Calculated properties

When wurtzite CdS (P63mc) is calculated with DFT-r2SCAN, the single-crystal elastic constant C33 is 93.63 GPa, the single-crystal elastic constant C44 is 14.63 GPa, the Voigt-Reuss-Hill Poisson ratio ν_VRH is 0.374, the aggregate compressional wave velocity VP is 4.206 km/s, the polycrystalline transverse sound velocity is 1.889 km/s and the Debye temperature (elastic) is 215.5 K. Experimentally, it has a C33 of 94.4 GPa, a C44 of 14.89 GPa (hexagonal (6mm), single crystal), a Poisson's ratio of 0.364 (isotropic average of measured elastic constants), a longitudinal speed of sound of 4500 m/s (hexagonal, point group 6mm, single crystal, extensional mode), a transverse speed of sound of 1.8 km/s (hexagonal, class 6mm, piezoelectrically stiffened shear mode v4D) and a Debye temperature of 215 K (from elastic constants, low-temperature limit, T = 0).
We ran DFT-PBE on Ba2O6TaTi (P4/mmm) and found that its single-crystal elastic constant C33 is 280.5 GPa and its single-crystal elastic constant C44 is 98.14 GPa.
We ran DFT-PBE on AsBeNa (P63/mmc) and found that its single-crystal elastic constant C33 is 53.68 GPa, its single-crystal elastic constant C44 is 16.72 GPa, its Voigt-Reuss-Hill Poisson ratio ν_VRH is 0.204, its aggregate compressional wave velocity VP is 5.352 km/s, its polycrystalline transverse sound velocity is 3.264 km/s and its Debye temperature (elastic) is 401.3 K.
We ran DFT-r2SCAN on WC-type NNb (P-6m2) and found that its single-crystal elastic constant C33 is 809.1 GPa and its single-crystal elastic constant C44 is 226.4 GPa.